r2SCAN run on C15 Cr₂Nb in Fd-3m finished: bulk elastic modulus = 247 GPa [lab value: bulk modulus 229.4 GPa (experiment quoted from Chu et al. 1995)]
PET-OMAD-S (machine-learned potential) run on tetragonal Ga₃MgBa in I-4m2 finished: bulk elastic modulus = 42 GPa
PET-MAD-S 1.6 (machine-learned potential) run on tetragonal SnGaMg₄ in P4/mmm finished: bulk elastic modulus = 44 GPa
PET-OMat-S (machine-learned potential) run on cubic RuZrS in F-43m finished: bulk elastic modulus = 134 GPa
EAM (force field) run on tetragonal CoPt₂Mo in P4/mmm finished: bulk elastic modulus = 209 GPa
r2SCAN run on Ir3Ge in I4/mcm finished: bulk elastic modulus = 305 GPa
PET-MAD-S 1.6 (machine-learned potential) run on rhombohedral Zn₄S₂SeTe in R3m finished: bulk elastic modulus = 62 GPa
r2SCAN+rVV10 run on monoclinic TcLiCl₆ in C2/m finished: bulk elastic modulus = 21 GPa
MACE-MPA-0 (machine-learned potential) run on TaZn6Al in P4/mmm finished: bulk elastic modulus = 99 GPa
SevenNet-l3i5 (machine-learned potential) run on TiPt5 in Cmmm finished: bulk elastic modulus = 230 GPa
HSE06 run on orthorhombic Ge₇C in Pmm2 finished: bulk elastic modulus = 86 GPa
Stillinger-Weber (force field) run on tetragonal Hg₄SSeTe₂ in P-42m finished: bulk elastic modulus = 49 GPa